Calculated properties

HSE run on Pb5HgSe3Te3 (P3m1) finished: theoretical band gap E_g = 0.9 eV
BLYP run on In5CuSe6S2 (R3m) finished: theoretical band gap E_g = 0.0 eV
GGA-PBEsol run on wurtzite MgTe (P63mc), -1.5% uniaxial strain along [11-20] finished: mean atomic volume = 33 Å3/atom; vs experiment: unstrained MgTe (P63mc): volume 32.42 Å³/atom (diffraction)
r²SCAN run on SrMnNiGe2 (C2) finished: theoretical band gap E_g = 0.0 eV
PET-OMAD-S (machine-learned potential) run on WN (tungsten mononitride) (P6_3mc) finished: K_0 = 312 GPa; vs experiment: WN (P-6m2): bulk modulus 342 GPa (powder, hydrostatic volume compression)
MS-PBEl run on chalcopyrite silver gallium telluride finished: hole effective mass (harmonic mean over directions) = 0.119 m₀
PET-OMAD-S (machine-learned potential) run on Cr3Ir (Pm-3n) finished: mean atomic volume = 12 Å3/atom; vs experiment: volume 12.85 Å³/atom (diffraction)
r2SCAN-L run on HgCd4S2Te3 (R3m) (remark: doubtful: it includes the strain energy of another functional's geometry) finished: ΔE_f = -0.5 eV/atom
HSE run on Zr3TaAu8 (Immm) finished: density of states within about 0.4 eV of the Fermi energy = 0.360 states/eV per atom
PET-OMAD-S (machine-learned potential) run on Zr3WN6 (Cmc2_1) (remark: without LO-TO splitting) finished: top zone-centre optical mode = 926 cm⁻¹
GGA-PBEsol run on V7Ag (Im-3m) finished: theoretical band gap E_g = 0.0 eV
HSE run on MgPb2Zn3Te6 (P3m1) finished: effective mass of electrons = 0.48 m₀
GGA-PBEsol run on LiLuNiGe (F-43m), constrained to the LiLuNiSi lattice finished: magnetic moment per atom = 0.0 Bohr magnetons per atom
DFT-LDA run on MnPd (P4/mmm), -0.75% axial strain in the [001] direction finished: density of states within about 0.4 eV of the Fermi energy = 0.560 states/eV per atom, largest local magnetic moment (spin contribution) = 3.690 Bohr magnetons; vs experiment: unstrained MnPd (CuAuI type, P4/mmm): ordered moment 4.4 μB (for Mn, 298 K, neutron diffraction)
r²SCAN run on Fe5RuPd4 (Cmmm), ε_biax = -1% in the (100) plane finished: magnetic moment per atom = 1.7 Bohr magnetons per atom
r²SCAN run on Y2MnZrS6 (R3) finished: magnetic moment per atom = 0.5 Bohr magnetons per atom
r²SCAN run on CaYZn2Ga2 (P-3m1), ε_biax = +2% in the (0001) plane finished: mean atomic volume = 21 Å3/atom
HSE12 run on La6In2SnGe (F222) finished: density of states within about 0.2 eV of the Fermi energy = 0.625 states/eV per atom
LDA (VWN) run on Mg2GaN (R-3m) finished: density of states within about 0.2 eV of the Fermi energy = 0.266 states/eV per atom, average band velocity magnitude at E_F = 5.868 10⁵ m/s
PET-OMat-S (machine-learned potential) run on Nb4Au3 (P6/mmm) finished: arithmetic mean of the Voigt and Reuss shear moduli = 52.53 GPa, Young's modulus E in the Hill approximation = 143.1 GPa, C11 = 249.3 GPa, C12 = 170.3 GPa, C13 = 103.0 GPa, C33 = 309.1 GPa
GGA-PBEsol run on ScAg3As2O8 (C2/m) (remark: doubtful) finished: hole effective mass (harmonic mean over directions) = 2.972 m₀
r2SCAN+SOC run on ordered InP0.875Sb0.125 (P-4m2), constrained to the In8As7Sb lattice finished: theoretical direct gap E_g,dir = 0.155 eV
GGA-PBEsol run on FeCo6Sb (P4/mmm) finished: magnetic moment per atom = 1.2 Bohr magnetons per atom
EV93 run on Ta2Ag9Ni (I4/mmm), I4/mmm configuration, 56% heteroatomic pairs finished: density of states within about 0.4 eV of the Fermi energy = 0.572 states/eV per atom